Simulation summary

[PBE0] orthorhombic MgSiN2 (Pna21): calculated widest gap near the Fermi level = 6.292 eV, calculated gap between filled and empty levels = 6.292 eV; vs measured: band gap 5.6 eV (wurtzite-type superstructure, orthorhombic, powder, X-ray absorption and emission spectroscopy)
[HSE06] AgH2SO5 (P-1) (remark: doubtful: the cells may be in different spin or electronic states, so their differences needn't come from the stated change): calculated widest gap near the Fermi level = 4.633 eV
[DD-RSH-CAM] Mo3S5Se (P3m1), neutral Se-on-S antisite (site 1 of 5), 36-atom cell: calculated widest gap near the Fermi level = 1.182 eV, calculated gap between filled and empty levels = 1.182 eV
[rev-vdW-DF2] Zn5HgS3Se3 (Pm): calculated widest gap near the Fermi level = 0.907 eV, calculated gap between filled and empty levels = 0.907 eV
[PBE0] Ge8S3Se5 (P1), neutral missing S atom (VS) (site 1 of 2), supercell of 32 atoms: calculated widest gap near the Fermi level = 1.392 eV, calculated gap between filled and empty levels = 1.392 eV
[HSE06] MgV2O6 (C2/m), As substituting for O (2-fold site), 1 in 36 (remark: doubtful: this method may have relaxed the cell to another structure than the given one): calculated widest gap near the Fermi level = 1.502 eV, calculated gap between filled and empty levels = 1.502 eV
[r2SCAN] GaYMgS4 (Imma), neutral missing S atom (VS) (next to 1 Ga, 1 Mg and 2 Y), supercell of 28 atoms: calculated widest gap near the Fermi level = 0.636 eV, calculated gap between filled and empty levels = 0.636 eV
[HSE06] PbN3Cl (P21/m), S substituting for Cl, 1 in 6: calculated widest gap near the Fermi level = 3.143 eV, calculated gap between filled and empty levels = 0.059 eV, largest spin moment on one atom = 0.464 μB
[HSE06] SnGe2Si3N8 (R3m), neutral missing N atom (VN) (next to 3 Si and 1 Sn), supercell of 28 atoms: calculated widest gap near the Fermi level = 2.740 eV, calculated gap between filled and empty levels = 0.000 eV
[r2SCAN] Sn2Hf3S5Se5 (P3m1): calculated widest gap near the Fermi level = 0.645 eV, calculated gap between filled and empty levels = 0.645 eV
[HSE06] Hg3Tl2Se4 (C2/c), Mg atom occupying a Tl lattice site (MgTl), on 1 of 8 sublattice sites: calculated widest gap near the Fermi level = 1.169 eV, calculated gap between filled and empty levels = 0.000 eV; vs measured: undoped Hg3Tl2Se4 (C2/c): optical gap 1.57 eV (at an unstated temperature)
[r2SCAN] HgCd3S3Se (R3m), Al atom occupying a Hg lattice site (AlHg), on 1 of 4 sublattice sites: calculated widest gap near the Fermi level = 0.799 eV, calculated gap between filled and empty levels = 0.000 eV
[HSE06] RbKAu2S2 (Amm2): calculated widest gap near the Fermi level = 2.965 eV, calculated gap between filled and empty levels = 2.965 eV
[DD-r2SCANH] InCs2Cl5 (I4mm): calculated widest gap near the Fermi level = 6.988 eV, calculated gap between filled and empty levels = 6.988 eV
[HSE06] MnMgCs2Cl6 (I4/mmm), Te atom occupying a Cl lattice site (TeCl), on 1 of 18 sublattice sites (remark: doubtful: the run may have ended in a false, metastable or unconverged electronic or spin state): calculated widest gap near the Fermi level = 2.316 eV, calculated gap between filled and empty levels = 0.000 eV, net spin moment of the cell = 16 μB
[r2SCAN] fergusonite NbLuO4, vanadium atom occupying a Nb lattice site, on 1 of 4 sublattice sites: calculated widest gap near the Fermi level = 3.143 eV, calculated gap between filled and empty levels = 3.143 eV
[DD-RSH-CAM] GeS2 (P4_2/nmc): calculated widest gap near the Fermi level = 2.767 eV, calculated gap between filled and empty levels = 2.767 eV; vs measured: GeS2 (amorphous): optical gap 3.15 eV
[DD-r2SCANH] tetragonal ADA (H6AsNO4), S atom occupying a N lattice site (SN), on 1 of 4 sublattice sites (remark: doubtful: the cell's symmetry or starting geometry may have kept it from a lower structure): calculated widest gap near the Fermi level = 3.731 eV, calculated gap between filled and empty levels = 3.731 eV, largest spin moment on one atom = 0.153 μB
[HSE06] Ga4As3Sb (I-42m), Pb atom occupying a Ga lattice site (PbGa), on 1 of 20 sublattice sites: calculated widest gap near the Fermi level = 0.611 eV, calculated gap between filled and empty levels = 0.000 eV; vs measured: GaAs0.75Sb0.25 (alloy, F-43m): band gap 1.08 eV (film, 300 K, photoemission)
[r2SCAN+D3(BJ)] CdSb2Se4 (C2/m), Bi atom occupying a Sb lattice site (BiSb), on 1 of 12 sublattice sites: calculated widest gap near the Fermi level = 0.755 eV, calculated gap between filled and empty levels = 0.755 eV
[HSE06] CuIn3As2Te2 (P-4m2), Mn substituting for Cu, 1 in 4 (remark: doubtful: the moment doesn't fit the electron count, so bands are partly filled on this k-mesh): calculated widest gap near the Fermi level = 0.383 eV, calculated gap between filled and empty levels = 0.000 eV, net spin moment of the cell = 4.75 μB, largest spin moment on one atom = 4.598 μB
[HISS] MnSe (Pmm2), Cr atom occupying a Mn lattice site (CrMn) (7-fold site), on 1 of 12 sublattice sites: calculated widest gap near the Fermi level = 2.398 eV, calculated gap between filled and empty levels = 2.398 eV, net spin moment of the cell = 1 μB, largest spin moment on one atom = 4.568 μB; vs measured: undoped MnSe (NaCl type, Fm-3m): band gap 2.5 eV
[LDA] Zn3HgMg2S6 (Cm), neutral missing S atom (VS) (next to 1 Hg, 2 Mg and 1 Zn), supercell of 36 atoms: calculated widest gap near the Fermi level = 1.882 eV, calculated gap between filled and empty levels = 1.882 eV
[r2SCAN] orthorhombic EuF3, Ti atom occupying a Eu lattice site (TiEu), 12.5% Ti substitution (remark: doubtful: the cell isn't fully relaxed): calculated widest gap near the Fermi level = 1.367 eV, calculated gap between filled and empty levels = 0.000 eV